| formula | symmetry | theory | result | observed |
|---|---|---|---|---|
| zinc-blende BeSe | F4̄3m | r2SCAN shifted to the HSE06 gap | refractive index at long wavelengths 2.36; electronic permittivity 5.56; refractive index at 589 nm 2.44; Abbe number 25; onset of direct absorption at 1 per μm 5.40 eV; computed onset above band gap 1.91 eV | electronic permittivity 6.1 |
| MnMo₂Ti₈ | C2/m | r2SCAN | mean Bader charge (Ti) 0.65 e; mean Bader charge (Mo) -1.92 e; mean Bader charge (Mn) -1.32 e | - |